{"compound": "Sr₂HfAsO₆", "space_group": "P2₁/c, monoclinic", "method": "GGA-PBEsol", "volume [Å³/atom]": 12.8}
{"compound": "Sn₃Mg₂Se₂Te₃", "space_group": "Immm, orthorhombic", "system": "+1.5% biaxial strain in the (001) plane", "method": "GGA-PBEsol", "volume [Å³/atom]": 27.9}
{"compound": "Chevrel-phase Mo₃S₄", "system": "at 6 GPa", "measured": "Mo3S4 (R-3) at ambient pressure: volume = 18.99 Å³/atom (diffraction)", "method": "GGA-PBEsol", "volume [Å³/atom]": 17.5}
{"compound": "Ti₃Fe₄Ga", "space_group": "P4/mmm, tetragonal", "system": "+1.5% biaxial strain in the (001) plane", "method": "r²SCAN", "volume [Å³/atom]": 12.7}
{"compound": "Ag₂CuAl₂", "space_group": "I4/mmm, tetragonal", "method": "HSE", "volume [Å³/atom]": 15.8}
{"compound": "YPd₂Al", "space_group": "P6₃/mmc, hexagonal", "method": "r²SCAN", "volume [Å³/atom]": 18.7}
{"compound": "C₂H₁₈CdN₂O₁₂S₂", "space_group": "P-1, triclinic", "system": "at 1 GPa", "measured": "C2H18CdN2O12S2 (P-1) at ambient pressure: volume = 9.09 Å³/atom (293 K, diffraction)", "method": "rVV10", "volume [Å³/atom]": 8.8}
{"compound": "Mo₃Pt₅", "space_group": "Pmm2, orthorhombic", "method": "HSE", "volume [Å³/atom]": 15.2}
{"compound": "Li₂HgSiSSe₃", "space_group": "Cm, monoclinic", "method": "GGA-PBEsol", "volume [Å³/atom]": 22.9}
{"compound": "P", "space_group": "Pa-3", "measured": "P (Cmce): volume = 19.03 Å³/atom (293 K, diffraction)", "method": "r2SCAN+D3(BJ)", "volume [Å³/atom]": 35.0}
{"compound": "SnTe2", "space_group": "P63mc", "system": "-3% uniaxial strain along [0001]", "method": "rev-vdW-DF2", "remark": "doubtful: it relaxed to a cell whose proportions differ from the given one's by over 8%", "volume [Å³/atom]": 31.2}
{"compound": "Fe₅In", "space_group": "P-3m1, trigonal", "method": "GGA-PBEsol", "volume [Å³/atom]": 12.5}
{"compound": "ZrWV₂C₄", "space_group": "C2/m, monoclinic", "method": "GGA-PBEsol", "volume [Å³/atom]": 10.1}
{"compound": "MgBi₂O₄", "space_group": "C2/m, monoclinic", "method": "r2SCAN0+SOC", "volume [Å³/atom]": 14.4}
{"compound": "cubic perovskite CaTiO₃", "measured": "CaTiO3 (Pnma): volume = 11.17 Å³/atom (diffraction)", "method": "r2SCAN+rVV10", "volume [Å³/atom]": 11.4}
{"compound": "In2Ga2Te3S", "space_group": "Cmmm", "method": "PET-OMAD-S (machine-learned potential)", "volume [Å³/atom]": 27.2}
{"compound": "Si₉C₇", "space_group": "P3m1, trigonal", "method": "rev-vdW-DF2", "volume [Å³/atom]": 11.6}
{"compound": "TaTi₂Se₄Te₂", "space_group": "P3m1, trigonal", "method": "r2SCAN+D3(BJ)", "volume [Å³/atom]": 24.5}
{"compound": "SrB₂PtO₆", "space_group": "R-3, rhombohedral", "system": "-3.6% biaxial strain in the (0001) plane", "method": "r²SCAN", "volume [Å³/atom]": 11.3}
{"compound": "CuNbN2", "space_group": "R-3m", "method": "GGA-PBEsol", "volume [Å³/atom]": 12.2}
{"compound": "C₂H₄N₂O₂", "space_group": "P2₁/c, monoclinic", "system": "at 6 GPa", "measured": "C2H4N2O2 (P21/c) at ambient pressure: volume = 8.97 Å³/atom (100 K, diffraction)", "method": "HSE06+D3", "volume [Å³/atom]": 7.3}
{"compound": "Nb₁₅Co", "space_group": "Cmmm, orthorhombic", "method": "SevenNet-0 (machine-learned potential)", "volume [Å³/atom]": 17.8}
{"compound": "C13H6F4O4Se", "space_group": "P212121", "method": "r2SCAN+D3(BJ)", "volume [Å³/atom]": 10.8}
{"compound": "MgY₂", "space_group": "I4/mmm, tetragonal", "method": "GGA-PBEsol", "volume [Å³/atom]": 28.1}